Calculated properties

Compound, Space group, System, Functional, Remark, Result, experiment
monoclinic NiP2, -, -0.8% isotropic strain within the (100) plane, MACE-MPA-0+D3(BJ) (machine-learned potential), -, atomic volume 14.0 A^3/atom, unstrained NiP2 (C2/c): volume = 14.50 Å³/atom (diffraction)
rhombohedral BAlAsSb, R3m, -, LDA, -, density of states within about 0.2 eV of the Fermi energy 0.190 states/eV per atom; average vF 4.464 10⁵ m/s, -
cubic Ca2TiSnO6, Fm-3m, -, HSE06, -, calculated smallest direct gap 4.880 eV, -
rhombohedral MgZn4O5, R-3m, "(0001) biaxial strain, ε∥ = -1.5%, ε⊥ = 0", LDA, -, calculated bandgap energy 1.43 eV, "Mg0.2Zn0.8O (wurtzite, P63mc): band gap = 3.58 eV (film, 300 K, UV-Vis transmittance and reflectance)"
LiCaAlF6, P-31m, -, vdW-DF, -, atomic volume 12.8 A^3/atom, LiCaAlF6 (P-31c): volume = 11.63 Å³/atom (diffraction)
rhombohedral SnSi6Ge7, R3m, "ε = +2% along [0001], all other strain components zero", PBEsol, -, nearest-neighbor distance averaged over all atoms 2.434 Å; distance from germanium to the closest atom in its first coordination shell 2.406 Å; first-shell Ge bond distance (max.) 2.675 Å, -
cubic CaTiO3, Pm-3m, cell parameters taken from PbTiO3, GW (G0W0@PBE), -, calculated smallest direct gap 3.593 eV, "unstrained CaTiO3 (orthorhombic perovskite, Pnma): smallest direct gap = 3.5 eV (Gamma-Gamma, approximate)"
fluorite-type SnO2, -, cell parameters taken from ZrO2, AM05, doubtful: the gap is so narrow that the bands may be inverted, hole effective mass mh* harmonically averaged over directions 1.024 m0, -
cubic HfO2, Fm-3m, -, revPBE, -, formation enthalpy -3.29 eV/atom, HfO2 (phase not stated): formation enthalpy = -266 kcal/mol (298 K)
WS2, -, nanosheet, HSE06, -, calculated bandgap energy 2.46 eV, -
orthorhombic HfCo5NiGe6, Cmm2, P = 15 GPa, PBEsol, -, total magnetic moment per atom 0.02 μB/atom, -
orthorhombic Zn3SeTe2, Imm2, -, LDA, -, conduction-band effective mass 0.06 m0, -
zinc-blende HgSe, -, cell parameters taken from CdSe, MACE-MPA-0 (machine-learned potential), -, polycrystalline longitudinal sound velocity 2.784 km s⁻¹; vt (polycrystal) 1.231 km s⁻¹; ΘD (elastic) 132.7 K, "unstrained HgSe (zincblende, F-43m): Debye temperature = 151 K (from elastic constants, low-temperature limit)"
trigonal Cd4Pb2SeS5, P3m1, cell parameters taken from Cd4Hg2SeS5, HSE06@PBE, -, calculated smallest direct gap 1.917 eV, -
rhombohedral Al4P3As, R3m, -1% [1-100] uniaxial strain, PBE, -, hole effective mass mh* harmonically averaged over directions 0.338 m0; strain energy 0.835 meV per atom; σ_uniaxial (tensile > 0) -1.199 GPa, -
Sc2Se2Te, -, "nanosheet, in-plane εxx = εyy = +2.4%", r2SCAN, -, ionization potential (IP) 6.18 eV, -
cubic HgTe, F-43m, -, CHGNet 0.3.0+D3(BJ) (machine-learned potential), -, atomic volume 35.1 A^3/atom, volume = 34.01 Å³/atom (diffraction)
orthorhombic Fe6CoNi, Amm2, +1% isotropic strain within the (001) plane, PET-OMat-S (machine-learned potential), -, atomic volume 11.7 A^3/atom, -
trigonal VHfTaC3, P-3m1, "P-3m1 chemical order, 17% hetero-pairs", PBE, -, formation enthalpy -0.66 eV/atom, -
rhombohedral In3AlSb2As2, R3m, -, PET-MAD-S 1.6 (machine-learned potential), without LO-TO splitting, top zone-centre optical mode 360 cm⁻¹, -
orthorhombic Sn2GePb, Pmm2, -, PBE+SOC, -, density of states within about 0.2 eV of the Fermi energy 0.124 states/eV per atom, -
monoclinic ZnN2H4Te, P21, -, r2SCAN, -, formation enthalpy -0.23 eV/atom, -
cubic RuRh, Pm-3m, -, PBE, -, average vF 3.397 10⁵ m/s; spin polarization ratio near the Fermi energy -35.91 %; highest spin moment of any atom 0.572 Bohr magnetons; energy relative to the P2/m phase 512.3 meV per atom, -
ZnO, F-43m, -, PET-OMat-S (machine-learned potential), -, atomic volume 12.4 A^3/atom, ZnO (P63mc): volume = 11.80 Å³/atom (diffraction)